Simulation summary

| Compound | Space group | Method | Volume [Å³/atom] | observed |
|---|---|---|---|---|
| Sr2Cu2Cl | P-6m2 | r2SCAN | 26 | - |
| Mg2RhPd | Fm-3m | r2SCAN | 15 | - |
| BiNbO4 (bismuth orthoniobate) | C2 | r2SCAN | 15 | BiNbO4 (P-1): volume 13.55 Å³/atom (diffraction) |
| BSeBr | Cc | r²SCAN+rVV10 | 25 | - |
| SrTl2Pb | P4/mmm | PBEsol | 29 | - |
| NbMoTe4 | Pm | rev-vdW-DF2 | 26 | - |
| CsNa4Bi4 | P4/mmm | r²SCAN+rVV10 | 33 | - |
| ReIn3P2 | P-6m2 | r²SCAN+rVV10 | 21 | - |
| KFeZnAs2 | I-4m2 | r2SCAN | 23 | - |
| PbSi2O6 | C2 | r2SCAN | 14 | - |
| Si(OH)2F2 | P2_1/c | r²SCAN+rVV10 | 8 | - |
| WO2Cl2 (tungstyl chloride) | Pmn2_1 | r2SCAN | 22 | - |
| LuUC2 | R-3m | PBEsol | 15 | - |
| MoS2 (moly disulfide) | P6_3/mmc | r2SCAN | 19 | volume 17.73 Å³/atom (diffraction) |
| CaSiH | R-3m | r²SCAN+rVV10 | 17 | - |
| Y2B3C2 | Cmmm | r²SCAN+rVV10 | 12 | volume 12.16 Å³/atom (diffraction) |